Calculated properties

- InGaAsSb (space group P222<sub>1</sub>, orthorhombic): MACE-MPA-0 (machine-learned potential) lowest optical phonon frequency at Γ (imaginary shown as negative) 43.89 cm⁻¹
- orthorhombic Na4LiCoO4 (space group Pmn21, No. 31): PBE+U heat of formation -1.60 eV/atom
- HfZr4O10 (space group R-3m): GGA-PBE (remark: doubtful: it includes the strain energy of another functional's geometry) heat of formation -3.40 eV/atom
- Mo<sub>3</sub>ZrS<sub>8</sub> (space group P-6m2, hexagonal): GFN1-xTB (tight binding) (remark: doubtful: it relaxed to a cell whose proportions differ from the given one's by over 8%; without LO-TO splitting) maximum zone-center phonon frequency (no LO-TO splitting) 390 cm⁻¹
- AuGaBi<sub>2</sub> (space group P4/mmm, tetragonal): GGA-PBE volume per atom 25.0 Å^3/atom
- SnSi<sub>5</sub>C<sub>6</sub> (space group Cm, monoclinic), (001) plane strained biaxially by -3%, remaining dimensions unchanged: MS2 calculated electronic band gap 1.48 eV
- ordered W<sub>0.75</sub>Mo<sub>0.25</sub>O<sub>3</sub> (space group P4, tetragonal): r²SCAN calculated smallest valence-to-conduction band gap at the same k-point 1.040 eV
- Mn<sub>3</sub>Al<sub>2</sub>Ge<sub>4</sub>O<sub>14</sub> (space group P321, trigonal): PBE+U calculated E<sub>CBM</sub> − E<sub>VBM</sub> over the mesh k-points only (may exceed the true E<sub>g</sub>, taken as 0 if below 0.1 eV) 1.80 eV
- Li3PbGaTe4 (space group P-43m): GGA-PBEsol volume per atom 30.5 Å^3/atom
- hexagonal InGaO3 (space group P63/mmc), +1.5% uniaxial strain along [0001], other dimensions held: GGA-PBEsol lowest optical phonon frequency at Γ (imaginary shown as negative) 80.82 cm⁻¹, average high-frequency dielectric constant 4.625, isotropically averaged refractive index n(λ → ∞) 2.151
- Sr<sub>2</sub>HfSnO<sub>6</sub> (space group I4/m, tetragonal): GGA-PBE average electron effective mass 0.38 m0
- ScTe2Sb3Se (space group R3m): r2SCAN+D3(BJ) (remark: doubtful) density of electronic states g(E) within roughly 0.2 eV on either side of the Fermi level 0.107 states/eV per atom
- Cd<sub>6</sub>STe<sub>5</sub> (space group P-4m2, tetragonal): Stillinger-Weber (force field) (remark: without LO-TO splitting) maximum zone-center phonon frequency (no LO-TO splitting) 352 cm⁻¹
- Ta2W2CN3 (space group Imm2), +2.4% uniaxial strain along [100], other dimensions held: r²SCAN density of electronic states g(E) within roughly 0.2 eV on either side of the Fermi level 0.239 states/eV per atom, strain energy 12.48 meV atom⁻¹, uniaxial stress (tension positive) 15.57 GPa
- SnSiO4 (space group P-3m1): GGA-PBE density ρ 2.599 g/cm³, mean nearest-neighbor separation 1.744 Å, lattice parameter along the a axis 5.601 Å
- HfSTe (space group P3m1, trigonal), uniaxial strain ε = +1% along [11-20]: LDA density of electronic states g(E) within roughly 0.2 eV on either side of the Fermi level 0.226 states/eV per atom, Fermi-surface average of v<sub>F</sub> 3.848 10⁵ m/s
- HfTaTi<sub>2</sub>O<sub>8</sub> (space group Pmmm, orthorhombic), (001)-plane biaxial strain: +1%: r²SCAN maximum spin magnetic moment on a single atom 0.494 Bohr magnetons, average in-plane normal stress (+ tensile, − compressive) 5.598 GPa
- CdPbO<sub>2</sub>, free-standing 2D crystal, +2% equibiaxial in-plane strain: rev-vdW-DF2 (remark: doubtful) electron affinity (EA) 2.67 eV
- Fe<sub>2</sub>Pt<sub>3</sub>Pd<sub>3</sub> (space group P4mm, tetragonal): GGA-PBEsol volume per atom 14.2 Å^3/atom
- Ta4WZr2C7 (space group Cm): r²SCAN volume per atom 11.5 Å^3/atom
- EuCo<sub>4</sub>C<sub>4</sub> (space group P4<sub>2</sub>/nmc, tetragonal): PBE+U volume per atom 9.4 Å^3/atom
- CrI<sub>2</sub>, free-standing 2D crystal: GGA-PBE (remark: doubtful) average electron effective mass 1.07 m0
- Co<sub>3</sub>InO<sub>6</sub> (space group R3, rhombohedral): PET-OMat-S (machine-learned potential) K<sub>0</sub> 190 GPa
- Ta2W2C3N (space group Fmm2), -4.5% biaxial strain in the (001) plane: PET-MAD-S 1.6 (machine-learned potential) strain energy 95.09 meV atom⁻¹, average in-plane normal stress (+ tensile, − compressive) -34.76 GPa
- Fe<sub>2</sub>PtNi (space group Pmmm, orthorhombic), (001)-plane biaxial strain: +2%: LDA net magnetic moment μ 1.57 Bohr magnetons per atom
- cubic LaAlO<sub>3</sub>, uniaxial strain ε = -3% along [001]: RPBE calculated smallest valence-to-conduction band gap at the same k-point 3.426 eV [measured: unstrained LaAlO3 (rhombohedral perovskite, R-3c): band gap = 5.5 eV (single crystal, 300 K, VUV optical absorption)]
- In2NP (space group P-6m2): LDA volume per atom 23.2 Å^3/atom
- BiNbI8 (space group C2/m): GGA-PBE (remark: doubtful: the gap is so narrow that the bands may be inverted) harmonic mean of the directional hole effective masses 0.595 m0
- TiAs (space group F-43m): r²SCAN longitudinal sound speed in the polycrystalline material 4.554 km/s, S-wave velocity of the polycrystalline material 1.269 km/s, Debye temperature derived from elastic moduli 150.2 K
- AgAu<sub>2</sub>N (space group P4/mmm, tetragonal): PET-OMat-S (machine-learned potential) Hill shear modulus 16.00 GPa, Hill-averaged Young's modulus 45.14 GPa, C<sub>11</sub> 171.4 GPa, C<sub>12</sub> 77.24 GPa, C<sub>13</sub> 40.30 GPa, C<sub>33</sub> 122.1 GPa
- Mg3Zn2O5 (space group R-3m), -4.5% biaxial strain in the (0001) plane: B3LYP+D3(BJ)-ATM calculated smallest valence-to-conduction band gap at the same k-point 4.594 eV
- ScTe2Bi3Se (space group R3m): PBE+D3(BJ) lattice parameter along the a axis 3.901 Å, c lattice constant 46.28 Å, density ρ 8.218 g/cm³, mean nearest-neighbor separation 2.971 Å